PdTe2 (P-3m1)
functional: DFT-PBEsol
lattice constant a: 4.039 Å
lattice constant c: 5.073 Å
density: 8.377 g/cm³
mean distance to the nearest neighbour: 2.697 Å
experimental value: a = 4.03, c = 5.12 Å, density = 8.3 g/cm³ (Cd(OH)2 (C6) type, single crystal, X-ray density)

Ba2CuO2Cl (R-3m), +1% uniaxial strain along [0001]
functional: DFT-PBEsol
lattice constant a: 4.220 Å
lattice constant c: 28.40 Å
density: 4.613 g/cm³
mean distance to the nearest neighbour: 2.293 Å
shortest distance from Cl to its first shell of neighbours: 3.300 Å
longest distance from Cl to its first shell of neighbours: 3.300 Å
experimental value: unstrained Ba2CuO2Cl (R-3m): a = 4.264, c = 28.57 Å (diffraction)

theta-TaN (P-6m2)
functional: DFT-r2SCAN
lattice constant a: 2.936 Å
lattice constant c: 2.884 Å
density: 15.03 g/cm³
mean distance to the nearest neighbour: 2.226 Å
mean distance from Ta to its 6 nearest neighbours: 2.226 Å
experimental value: a = 2.938, c = 2.883 Å (diffraction); TaN (phase not stated): density = 13.7 g/cm³ (bulk)

Hf2Ge (I4/mcm)
functional: DFT-PBEsol
lattice constant a: 6.555 Å
lattice constant c: 5.245 Å
density: 12.66 g/cm³
mean distance to the nearest neighbour: 2.743 Å
experimental value: a = 6.574, c = 5.361 Å (CuAl2 type)

zincite (ZnO), (0001)-plane biaxial strain: +1%
functional: DFT-PBEsol
lattice constant a: 3.264 Å
lattice constant c: 5.161 Å
density: 5.677 g/cm³
mean distance to the nearest neighbour: 1.977 Å
shortest distance from Zn to its first shell of neighbours: 1.977 Å
longest distance from Zn to its first shell of neighbours: 1.984 Å
experimental value: unstrained ZnO (P63mc): a = 3.252, c = 5.203 Å; unstrained ZnO (zincite, P63mc): density = 5.606 g/cm³

rock-salt LiI
functional: DFT-PBEsol
lattice constant a: 5.902 Å
density: 4.324 g/cm³
mean distance to the nearest neighbour: 2.951 Å
mean distance from Li to its 6 nearest neighbours: 2.951 Å
experimental value: a = 6.023 Å (NaCl structure, 298 K), density = 4.06 g/cm³ (298 K)

Li2ZrN2 (P-3m1), -1.6% biaxial strain in the (0001) plane
functional: DFT-PBEsol
lattice constant a: 3.207 Å
lattice constant c: 5.469 Å
density: 4.538 g/cm³
mean distance to the nearest neighbour: 2.079 Å
shortest distance from N to its first shell of neighbours: 2.043 Å
longest distance from N to its first shell of neighbours: 2.219 Å
experimental value: unstrained Li2ZrN2 (P-3m1): a = 3.285, c = 5.461 Å (powder diffraction)

pyrite FeS2, at a pressure of 15 GPa
functional: DFT-PBEsol
lattice constant a: 5.206 Å
density: 5.647 g/cm³
mean distance to the nearest neighbour: 2.146 Å
shortest distance from Fe to its first shell of neighbours: 2.170 Å
longest distance from Fe to its first shell of neighbours: 2.170 Å
change in volume: -6.716 %
experimental value: FeS2 (pyrite, Pa-3) at ambient pressure: a = 5.41 Å, density = 5.02 g/cm³ (specific gravity)

zinc-blende InP
functional: DFT-PBEsol
lattice constant a: 5.878 Å
density: 4.769 g/cm³
mean distance to the nearest neighbour: 2.545 Å
mean distance from In to its 4 nearest neighbours: 2.545 Å
experimental value: a = 5.869 Å (sphalerite, 298 K), density = 4.79 g/cm³ (cubic)

KLiTe (P4/nmm)
functional: DFT-PBEsol
lattice constant a: 4.767 Å
lattice constant c: 7.630 Å
density: 3.325 g/cm³
mean distance to the nearest neighbour: 3.051 Å
shortest distance from K to its first shell of neighbours: 3.496 Å
longest distance from K to its first shell of neighbours: 3.551 Å
experimental value: a = 4.839, c = 7.717 Å (diffraction)

δ-WC, (0001)-plane biaxial strain: +1%
functional: DFT-PBEsol
lattice constant a: 2.927 Å
lattice constant c: 2.818 Å
density: 15.55 g/cm³
mean distance to the nearest neighbour: 2.200 Å
shortest distance from C to its first shell of neighbours: 2.200 Å
longest distance from C to its first shell of neighbours: 2.200 Å
experimental value: unstrained WC (simple hexagonal, P-6m2): a = 2.9, c = 2.831 Å, density = 15.7 g/cm³

ε-ZrH2
functional: DFT-PBEsol
lattice constant a: 3.517 Å
lattice constant c: 4.332 Å
density: 5.779 g/cm³
mean distance to the nearest neighbour: 2.065 Å
shortest distance from Zr to its first shell of neighbours: 2.065 Å
longest distance from Zr to its first shell of neighbours: 2.065 Å
experimental value: a = 3.522, c = 4.449 Å (body-centred tetragonal, powder, X-ray diffraction), density = 5.6 g/cm³ (298 K)

HfTi3N4 (Cmmm)
functional: DFT-PBEsol
lattice constant a: 6.056 Å
lattice constant b: 8.580 Å
lattice constant c: 3.040 Å
density: 7.950 g/cm³
mean distance to the nearest neighbour: 2.127 Å

ScInN2 (P-4m2), (001)-plane biaxial strain: -1%
functional: DFT-PBEsol
lattice constant a: 3.459 Å
lattice constant c: 4.904 Å
density: 5.314 g/cm³
mean distance to the nearest neighbour: 2.102 Å
shortest distance from In to its first shell of neighbours: 2.157 Å
longest distance from In to its first shell of neighbours: 2.157 Å

Li (Im-3m), at a pressure of 3 GPa
functional: DFT-PBEsol
lattice constant a: 3.240 Å
density: 0.677 g/cm³
mean distance to the nearest neighbour: 2.806 Å
shortest distance from Li to its first shell of neighbours: 2.806 Å
longest distance from Li to its first shell of neighbours: 2.806 Å
change in volume: -15.40 %
experimental value: Li (Im-3m) at ambient pressure: a = 3.51 Å, density = 0.534 g/cm³ (at STP)

InCu2Sb (P-6m2)
functional: DFT-PBEsol
lattice constant a: 4.116 Å
lattice constant c: 4.990 Å
density: 8.250 g/cm³
mean distance to the nearest neighbour: 2.579 Å